Task: estimate the HSE12s result for hexagonal Mn₂N (P6₃/mmc) ((0001) plane strained biaxially by +3.6%).
Answer: calculated VBM–CBM gap 0.00 eV

Q: What does hybrid DFT (HSE06) give for rhombohedral LaCuAuAg (R3m)?
A: The calculated VBM–CBM gap is 0.00 eV.

Q: What does DFT (r2SCAN) give for Zr2Ni2Sn (Cmmm) (+0.75% biaxial strain in the (010) plane)?
A: The calculated VBM–CBM gap is 0.00 eV.

Q: What does HSE12s give for hexagonal YCo₃B₂ (P6/mmm)?
A: The calculated VBM–CBM gap is 0.00 eV.
In experiments on it, the band gap is 0 eV (a metal, no gap).

Q: What does hybrid DFT (HSE06) give for orthorhombic CdLuNO (Pmma) (at the lattice parameters of MgLuNO)?
A: The calculated VBM–CBM gap is 1.75 eV.

Task: estimate the TASK result for rhombohedral K₂SnTeO₆ (R3).
Answer: calculated VBM–CBM gap 4.23 eV

Q: What does hybrid DFT (HSE06) give for monoclinic MgB₂SeS₃ (Cm) (+2.25% (100) biaxial strain, out-of-plane dimension fixed)?
A: The calculated VBM–CBM gap is 2.83 eV.

Q: What does DSH give for monoclinic BaAuO₂ (C2/m)?
A: The calculated VBM–CBM gap is 3.60 eV.

Task: estimate the revM11 result for monoclinic Cs₃RbAu₂As₂ (Pm) (at the lattice parameters of Cs₃RbAu₂Sb₂).
Answer: calculated VBM–CBM gap 4.72 eV

Task: estimate the PBE0 result for beta-Ga₂O₃ (C2/m) (-2.4% uniaxial deformation along [100]).
Answer: calculated VBM–CBM gap 4.88 eV
Experiment gives unstrained Ga2O3 (β, C2/m) a band gap of 4.6 eV.

Q: What does TPSSh give for monoclinic Mg₂CdHgZn₂Te₆ (P2) ((001) plane strained biaxially by -2.4%)?
A: The calculated VBM–CBM gap is 1.00 eV.

Task: estimate the hybrid DFT (HSE06) result for wurtzite-derived Mg₂PN₃ (+2% (100) biaxial strain, out-of-plane dimension fixed).
Answer: calculated VBM–CBM gap 4.74 eV
Experiment gives unstrained Mg2PN3 (Cmc21) a band gap of 5.0 eV (powder, diffuse reflectance).

Task: estimate the DD-RSH-CAM result for Pb2CdO2ICl (Cm).
Answer: calculated VBM–CBM gap 3.49 eV

Q: What does ωB97X give for CuAu-ordered CuAlSe₂?
A: The calculated VBM–CBM gap is 6.50 eV.
Experimentally, CuAlSe2 (chalcopyrite, I-42d) has a band gap of 2.65 eV (110 K, direct).

Task: estimate the HISS result for cubic Pb₂ScNbO₆ (Fm3̄m) (at the lattice parameters of Pb₂AlNbO₆).
Answer: calculated VBM–CBM gap 4.16 eV
Experimentally, unstrained Pb2ScNbO6 (alloy, Pm-3m) has a band gap of 3.2 eV (optical absorption edge).

Q: What does hybrid DFT (HSE06) give for Bi4O4TeS (Cmmm)?
A: The calculated VBM–CBM gap is 0.87 eV.

Q: What does HISS give for orthorhombic CoPt (Pmma) (remark: not the ground state)?
A: The calculated VBM–CBM gap is 0.00 eV.
In experiments on CoPt (phase not stated), the band gap is 0 eV (metallic, no gap).

Task: estimate the DFT (LDA) result for hexagonal AsTeCl (P6₃mc) (at the lattice parameters of AsSeCl).
Answer: calculated VBM–CBM gap 0.53 eV

Q: What does r²SCAN+SOC give for tetragonal In₂SeCl₄ (I4/mmm)?
A: The calculated VBM–CBM gap is 1.56 eV.

Q: What does HSEsol give for tetragonal Hf₂V (P4/nmm)?
A: The calculated VBM–CBM gap is 0.00 eV.

Task: estimate the DFT (r2SCAN) result for Lu3Zn2Ga (P4/mmm) (on the lattice of Y3Zn2Ga).
Answer: calculated VBM–CBM gap 0.00 eV

Q: What does HISS give for tetragonal CaAgCuSi₂ (I4̄m2)?
A: The calculated VBM–CBM gap is 0.00 eV.

Q: What does DFT-PBEsol give for monoclinic Mg₂SnSiO₆ (C2/m)?
A: The calculated VBM–CBM gap is 2.90 eV.

Q: What does DFT (LDA) give for rhombohedral InSbO₃ (R3m)?
A: The calculated VBM–CBM gap is 3.09 eV.